First-principles data

| formula | symmetry | system | method | volume [Å³/atom] | experiment |
|---|---|---|---|---|---|
| rhombohedral S | R-3 | - | HSE06+D3 | 26.0 | volume = 24.10 Å³/atom (diffraction) |
| LiRuO3 | P21/m | - | SevenNet-0 (machine-learned potential) | 12.4 | - |
| Rh4CuAl3 | R-3m | - | PET-MAD-S 1.6 (machine-learned potential) | 13.1 | - |
| Pd5Ag | C2/m, no. 12 | -1% biaxial strain in the (001) plane | r²SCAN | 15.1 | - |
| ordered In0.25Sc0.75N | R3m, no. 160 | +2.4% biaxial strain in the (0001) plane | GGA-PBEsol | 14.9 | - |
| InGaMgS4 | R3m | - | SCAN+rVV10 | 21.3 | - |
| KH2PO3S | Cm, no. 8 | +1% biaxial strain in the (001) plane | GGA-PBEsol | 14.4 | unstrained KH2PO3S (Cm): volume = 14.40 Å³/atom (293 K, diffraction) |
| Nb2MoNi | P4/mmm, no. 123 | - | r²SCAN | 15.5 | - |
| Ba2SrScO6 | Fm-3m, no. 225 | at 8 GPa | SevenNet-l3i5 (machine-learned potential) | 16.0 | - |
| AlCuSSe | C2/m | - | HSE06 | 18.3 | - |
| ScPt5Sn2 | I4/mmm, no. 139 | - | GGA-PBEsol | 16.7 | - |
| post-perovskite ferric oxide | - | -1.2% biaxial strain in the (010) plane | r²SCAN | 9.4 | unstrained Fe2O3 (R-3c): volume = 10.04 Å³/atom (diffraction) |